When Hf2ZrPb3O9 [Cmmm] is calculated with HSE06 hybrid DFT, the calculated min. direct gap is 3.502 eV.
When GeSn5N8 [Pm] is calculated with HSE06@PBE, the calculated min. direct gap is 1.178 eV.
When ordered Cd0.125Mg0.875S0.75Te0.25 [P3m1] is calculated with DFT-LDA, the calculated min. direct gap is 0.603 eV.
When ordered W0.5Mo0.5S1.75Se0.25 [P3m1] (under 1.5 GPa) is calculated with HSE06@PBE, the calculated min. direct gap is 1.730 eV.
We ran HSE03 on In2LuLaO6 [I-42m] (fixed LaLuSc2O6 cell) and found that its calculated min. direct gap is 3.797 eV.
When InSc2Y3N6 [Cm] (-2.25% biaxial strain parallel to (010)) is calculated with GGA-PBEsol, the calculated min. direct gap is 0.839 eV.
We ran r2SCANh on AlInScN3 [P3m1] and found that its calculated min. direct gap is 3.467 eV.
When ordered Ba0.5Sr0.5Hf0.5Ti0.5O3 [Pmm2] (-4.5% biaxial strain parallel to (001)) is calculated with GW (G0W0@PBE), the calculated min. direct gap is 4.767 eV.
When a sheet of ordered W0.5Mo0.5O3 (uniaxially strained by +1% along a shortest lattice vector) is calculated with HSE06 hybrid DFT, the calculated min. direct gap is 3.420 eV.
We ran GW (G0W0@PBE) on In2SeS [P-6m2] (+1.5% biaxial strain in the (0001) plane) and found that its calculated min. direct gap is 0.760 eV.
In experiments on SiO2 (P42/mnm), the optical gap is 8.75 eV (single crystal, 290 K, optical absorption threshold). When beta-cristobalite silicon(IV) oxide [I-42d] is calculated with HSE06@PBE, the calculated min. direct gap is 7.540 eV.
We ran HSE06@PBE on CdCs4AsP [R3m] and found that its calculated min. direct gap is 1.520 eV.